Calculated properties

LAK gives FeB-type YNi in Pnma, #62 an enthalpy of formation of -0.26 eV atom⁻¹.
RPBE gives inverse spinel copper ferrite in Imma, #74 an enthalpy of formation of -0.94 eV atom⁻¹. Measurements on CuFe2O4 (phase not stated) find a formation enthalpy of -230.69 kcal/mol (single crystal, 298 K).
rVV10 gives B2 ScRh an enthalpy of formation of -1.03 eV atom⁻¹. In the lab, it shows a formation enthalpy of -189 kJ/mol.
optB88-vdW gives lanthanum sulfide (La2S3) in Pnma, #62 an enthalpy of formation of -2.38 eV atom⁻¹. Experiment gives La2S3 (Pnma) a formation enthalpy of -1287 kJ/mol (orthorhombic).
HSEsol predicts that Gd5Si3 in P63/mcm has an enthalpy of formation of -0.75 eV atom⁻¹.
PET-OMat (a learned potential that was trained on PBE), at its own relaxed structure and not DFT's gives Ru2TiSi in Fm-3m an enthalpy of formation of -0.87 eV atom⁻¹.
hybrid DFT (HSE06) gives BaEu2ZnO5 in Pnma, #62 an enthalpy of formation of -2.57 eV atom⁻¹.
DFT-PBE predicts that chalcopyrite CuGaS2 in I-42d has an enthalpy of formation of -0.59 eV atom⁻¹.
PET-OMATPES (a learned potential that was trained on r2SCAN), at its own relaxed structure and not DFT's predicts that dinickel phosphide (Ni2P) in P-62m, #189 has an enthalpy of formation of -0.48 eV atom⁻¹. In experiments on Ni2P (P-62m), the formation enthalpy is -44.17 kcal/mol (298 K).
PBE0 gives Ag7PbP3S12 in P21/c, #14 (remark: it relaxed far from the starting structure) an enthalpy of formation of -0.32 eV atom⁻¹.
LAK gives rubidium metaborate (RbBO2) in R-3c, #167 an enthalpy of formation of -2.45 eV atom⁻¹. Experiment gives it a formation enthalpy of -971 kJ/mol, or -2.516 eV/atom (298 K).
BEEF-vdW gives ZrAu2 in I4/mmm, #139 an enthalpy of formation of -0.53 eV atom⁻¹.
LAK predicts that CdCl2-type nickel iodide has an enthalpy of formation of -0.41 eV atom⁻¹. In experiments on it, the formation enthalpy is -86 kJ/mol (298 K).
optB86b-vdW predicts that dimorphite (tetraarsenic trisulfide) in Pnma, #62 has an enthalpy of formation of -0.10 eV atom⁻¹.
hybrid DFT (HSE06) predicts that B1 lanthanum monotelluride has an enthalpy of formation of -1.81 eV atom⁻¹. Experiment gives it a formation enthalpy of -279.2 kJ/mol (298 K, Knudsen effusion mass spectrometry).
B3LYP predicts that Cu2ZnGeSe4 in I-4 has an enthalpy of formation of -0.51 eV atom⁻¹.
DFT-PBEsol gives Magnéli phase W10O29 an enthalpy of formation of -2.21 eV atom⁻¹. As measured, it has a formation enthalpy of -16200 kJ/mol for W20O58 (monoclinic).
HSE06, corrected for spin-orbit coupling predicts that zinc blende cadmium telluride in F-43m, #216 has an enthalpy of formation of -0.58 eV atom⁻¹. In the lab, CdTe (F-43m) shows a formation enthalpy of -92.5 kJ/mol (single crystal, 298 K).
r2SCAN0 predicts that Ba2YGaTe5 in Cmc21, #36 has an enthalpy of formation of -1.68 eV atom⁻¹.
optB88-vdW predicts that Na2Mg(CO3)2 in R-3, #148 has an enthalpy of formation of -2.06 eV atom⁻¹.
optB88-vdW gives FeB-type hafnium monosilicide in Pnma, #62 an enthalpy of formation of -0.73 eV atom⁻¹. When it is measured, the formation enthalpy is -142 kJ/mol, or -0.737 eV/atom (298 K).
DFT (r2SCAN) gives Na2Be4(B2O5)(BO3)2 in P1, #1 an enthalpy of formation of -2.70 eV atom⁻¹.
r2SCAN0 gives Dy2O3 in Ia-3 an enthalpy of formation of -3.94 eV atom⁻¹. Experimentally, it has a formation enthalpy of -446.8 kcal/mol (body-centred cubic, 298.15 K).
PBE+D3 gives α-PdSn2 an enthalpy of formation of -0.40 eV atom⁻¹. Experimentally, it has a formation enthalpy of -150 kJ/mol (at 300 K, by direct drop calorimetry).